Computed values

Crystal; Symmetry; System; experiment; Method; Result
fcc Ir; Fm-3m; +4.5% shear strain between [001] and [110]; -; DFT-PBEsol; "average distance from each atom to its closest neighbor 2.665 angstrom; d_min(Ir–first shell) 2.665 angstrom; longest Ir bond length in the first coordination shell 2.752 angstrom"
Ag (silver); Fm-3m; P = 5 GPa; Ag (Fm-3m) at ambient pressure: volume = 17.06 Å³/atom (diffraction); EAM (force field); volume 16.4 A^3/atom
TiNbC2; P4/mmm; -; -; DFT-PBE; "density of states N(E) averaged over approximately EF ± 0.4 eV 0.322 states/eV per atom; excess enthalpy over a mechanical mixture of Fm-3m TiC and Fm-3m NbC -33.41 meV per atom"
AlBNAs; R3m; -; -; SCAN; calculated direct band gap 1.077 eV
Ti2TaC2N; P-3m1; -; -; DFT (r2SCAN); bulk resistivity at room temperature 17.9 uOhm cm
GaPt2Ta; Fm-3m; -; -; WC; "density of states N(E) averaged over approximately EF ± 0.2 eV 0.630 states/eV per atom; avg. Fermi velocity vF 5.222 10⁵ m/s"
half-Heusler SnAuLu; -; cell parameters taken from ScAuSn; -; DFT-PBEsol; "average distance from each atom to its closest neighbor 2.780 angstrom; mean bond length between the Lu site and its 4 nearest neighbours 2.780 angstrom"
Mg3Sb2; P-3m1; -; volume = 26.18 Å³/atom (diffraction); DFT-PBE; volume 27.0 A^3/atom